Computed values

formula	symmetry	case	measured	functional	result
La3Co4Si4	Immm	(101) facet	-	DFT-r2SCAN	surface energy σ 1.3 J m⁻²
LiPdPt6	Fm-3m	-	-	DFT-r2SCAN	mean atomic volume 15 A^3/atom
CaSnTeO6	P312	(0001) facet	-	r2SCAN+rVV10	surface energy σ 1.0 J m⁻²
Fe3Co	P4/mmm	(111) facet	-	DFT-r2SCAN	surface energy σ 2.6 J m⁻²
HfOsSi	Ima2	(231) facet	-	DFT-r2SCAN	surface energy σ 2.3 J m⁻²
Ca2PbO4	Pbam	-	band gap 2.94 eV (orthorhombic, powder)	DD-r2SCANH with spin-orbit coupling	calculated energy gap 3.6 eV
TiGeO3	R-3	(0001) facet	-	band alignment (HSE06, as a correction to r2SCAN+rVV10)	HSE06 min(CBO, VBO) vs. CdTe -0.05 eV; hole barrier height Φh from CdTe (HSE06, most stable facet) -0.05 eV; E_CBM − E_CBM(CdTe) for the most stable facet in HSE06 0.51 eV
Zr5Te	C2/m	-	-	DFT-r2SCAN	crystal density 7.06 g/cm3; ΔE vs. competing phases 132 meV atom⁻¹; cohesive energy per atom 5.37 eV/atom; total density of states (TDOS) at EF 0.93 per eV per atom